First-principles data

| Formula | Symmetry | lab value | Theory | Calculated band gap [eV] |
|---|---|---|---|---|
| CaO2 | C2/c | - | r²SCAN | 3.61 |
| strontium ruthenium iridium oxide (SrRuIrO6) | #149 | - | r²SCAN | 0.47 |
| sodalite-type Sr4Al6WO16 | #217 | - | r²SCAN | 4.16 |
| Cs2UO4 | I4/mmm | - | r²SCAN | 2.06 |
| zinc sulfide (ZnS2) | #205 | band gap = 2.7 eV | r²SCAN | 1.81 |
| cerium magnesium aluminum sulfide (Ce3MgAlS7) | #173 | - | r²SCAN | 0.90 |
| W2MoS6 | P3m1 | - | r²SCAN+rVV10 | 1.01 |
| indium sulfide (In2S3) | #36 | In2S3 (I41/amd): band gap = 1.96 eV | r²SCAN+rVV10 | 1.72 |
| strontium magnesium rhenium oxide (Sr4MgRe2O12) | #166 | - | r²SCAN | 2.25 |
| usovite-type Ba2CaCuFe2F14 | - | - | r²SCAN+U | 1.86 |
| CuGe2P3 | Cc | CuGe2P3 (phase not stated): band gap = 0.9 eV (298 K) | r²SCAN | 0.18 |
| Nowotny–Juza LiZnP | - | band gap = 2.04 eV (half-Heusler) | r²SCAN | 1.58 |
| vanadium tungsten selenide (V3WSe8) | #8 | - | r²SCAN+rVV10 | 0.09 |
| yttrium aluminum oxide (YAl3O6) | #15 | - | r²SCAN | 5.25 |
| CeBr3 | P63/m | CeBr3 (P63/m): optical gap = 3.6 eV (film, lowest absorption peak) | r²SCAN+U | 1.93 |
| CuMg(SO4)2 | #14 | - | r²SCAN | 1.65 |
| gadolinium molybdenum oxide (GdMoO5) | #14 | - | r²SCAN | 2.63 |
| K2CuP2O7 | #113 | - | r²SCAN | 1.65 |
| AgCuInGaTe4 | #82 | - | r²SCAN+rVV10 | 0.58 |
| Y2CS | #166 | - | r²SCAN | 0.12 |
| tungsten molybdenum sulfide (WMoS4) | #35 | WMoS4 (alloy, P63/mmc): band gap = 1.4 eV (photoluminescence at ambient conditions) | r²SCAN+rVV10 | 1.07 |
| Ba4WN4Cl2 | P21/m | - | r²SCAN+rVV10 | 2.65 |
| strontium manganese zirconium oxide (Sr2MnZrO6) | #225 | - | r²SCAN+U | 2.26 |
| Ba2CoReO6 | Fm-3m | - | r²SCAN+U | 0.13 |
| cesium nickel palladium fluoride (CsNiPdF5) | #74 | - | r²SCAN+U | 1.13 |
| strontium ruthenium oxide (Sr4Ru2O9) | #150 | - | r²SCAN | 1.45 |
| SrO2 | C2/c | - | r²SCAN | 3.63 |
| calcium magnesium ruthenium oxide (Ca2MgRuO6) | #14 | - | r²SCAN | 0.00 |
| berthierite (FeSb2S4) | - | - | r²SCAN | 0.63 |
| Sr2GeSe2S2 | #40 | - | r²SCAN+rVV10 | 2.59 |
| tantalum nitride (TaN) | #109 | TaN (ε, hexagonal B35): band gap = 0 eV (a metal, no gap) | r²SCAN | 0.75 |
| KBe2B3O7 | #15 | - | r²SCAN | 6.17 |